First-principles data

In experiments on BaSi2O5 (Pnma), the volume is 15.05 Å³/atom (diffraction). According to r²SCAN+rVV10, barium disilicate [Pnma] has a mean atomic volume of 14.8 Å3/atom.

According to DFT (r2SCAN), Hf5Ge3O [P63/mcm] (no spin) has a mean atomic volume of 16.6 Å3/atom.

According to r²SCAN+rVV10, AsCu3Te4 [I-42m] has a mean atomic volume of 26.1 Å3/atom.

At the DFT (r2SCAN) level, CN4Si2 [C2] (spin polarization neglected) shows a mean atomic volume of 12.9 Å3/atom.